First-principles data

According to r2SCAN, AmSnP$_2$O$_8$ (C2/m) has a spin polarization P at the Fermi energy of 98 %.
At the r2SCAN+rVV10 with HSE06 band edges level, Bi$_2$Te$_2$Se(0001)/TiS$_2$(0001) (remark: this method missed its lab check) shows a VBO (Bi$_2$Te$_2$Se − TiS$_2$) of 0.20 eV and a CBO (Bi$_2$Te$_2$Se − TiS$_2$) of -0.17 eV.
At the r2SCAN level, the 193Ir Mössbauer parameters of IrZnCuO$_4$ (Imma) shows an electric quadrupole splitting at the iridium nucleus of -2.95 mm/s, a V$_{zz}$(Ir) of -17.7 ×10²¹ V/m² and an asymmetry parameter of the electric field gradient at Ir of 0.69.
According to r2SCAN shifted to the HSE06 gap, FeLa$_4$Sb$_2$S$_{10}$ (Pbcm) has an α at 589 nm (direct transitions only) of 9.3 per μm.
At the r2SCAN level, Ag$_2$BaSiSeS$_3$ (P1) shows an rms vibrational amplitude of silver along a single axis at T = 0 K of 0.056 Å, an rms vibrational amplitude of barium along a single axis at T = 0 K of 0.043 Å, an rms vibrational amplitude of silicon along a single axis at T = 0 K of 0.049 Å, an rms vibrational amplitude of selenium along a single axis at T = 0 K of 0.045 Å and an rms vibrational amplitude of sulfur along a single axis at T = 0 K of 0.055 Å.
According to r2SCAN, Ga$_{12}$FeMn (Pm) has a net spin moment of 0.00 Bohr magnetons per atom.
According to r2SCAN with spin–orbit coupling, Ir$_6$FeTi (P4/mmm) has a magnetocrystalline anisotropy constant of 3.34 MJ/m³ and an E$_{MAE}$ of 2.3 meV per magnetic atom.
According to r2SCAN, InAuHf$_4$C$_2$ (P$\bar{6}$m2) has a V$_{zz}$(Au) of -42.7 ×10²¹ V/m², an asymmetry parameter of the electric field gradient at Au of 0.00, an Au quadrupolar coupling magnitude of 565 MHz and an Au NQR frequency ν$_{NQR}$ (highest line) of 282 MHz.
At the HSE06 level, Ba$_4$NBr$_3$ (Pmn2$_1$) shows a calculated minimum direct energy gap of 1.11 eV.
At the r2SCAN with spin–orbit coupling level, FeCoSi2 (Cm) shows a magnetocrystalline anisotropy constant of 0.0028 MJ/m³ and an E$_{MAE}$ of 0.0004 meV per magnetic atom.
At the r2SCAN+rVV10 shifted to the HSE06 gap level, LiCl$_5$ (Cm) shows an Abbe number V$_d$ of 15.
According to HSE06, a substitutionally disordered alloy of Cr$_{0.062}$Ni$_{0.938}$O (Fm$\bar{3}$m) has a calculated band gap of 1.49 eV.
According to G0W0 from HSE06, wurtzite-stannite Cu2CdGeS4 (Pmn21) (on the r2SCAN structure) has a calculated minimum direct energy gap of 2.00 eV. In the lab, Cu2CdGeS4 (Pmn21) shows a band gap of 2.04 eV (powder, external quantum efficiency edge).
According to r2SCAN with spin–orbit coupling, IrRh$_9$Fe$_2$ (P4/mmm) has a magnetocrystalline anisotropy constant of -2.26 MJ/m³ and an E$_{MAE}$ of -1.2 meV per magnetic atom.
At the r2SCAN+rVV10 with HSE06 band edges level, the Sr$_2$Nb$_5$O$_9$(001)/Zn$_2$SnO$_4$(010) [spinel (110)] interface (remark: this method failed a lab check: a barrier's change between two metals on one substrate) shows an n-type Schottky barrier height of 0.08 eV.
At the r2SCAN level, Hf2IrCu (P4/mmm) shows an Ir quadrupolar coupling magnitude of 347 MHz and an Ir NQR frequency ν$_{NQR}$ (highest line) of 173 MHz.